First-principles data

Compound	Space group	Case	Method	Volume [Å³/atom]	experiment
Zr3Fe4Sb2	P-62m	-	PET-OMAD-S (machine-learned potential)	16.4	-
ordered MoS$_{0.75}$Se$_{0.75}$Te$_{0.5}$	P3m1	+1.6% biaxial strain in the (0001) plane	PBE+D3(BJ)	20.2	-
Ti2VMoN2	Imm2	-1% uniaxial strain along [010]	DFT-LDA	11.4	-
Cd$_2$As$_3$I	C2/c	+1.5% biaxial strain in the (001) plane	GGA-PBEsol	26.7	unstrained Cd2As3I (C2/c): volume 26.35 Å³/atom (diffraction)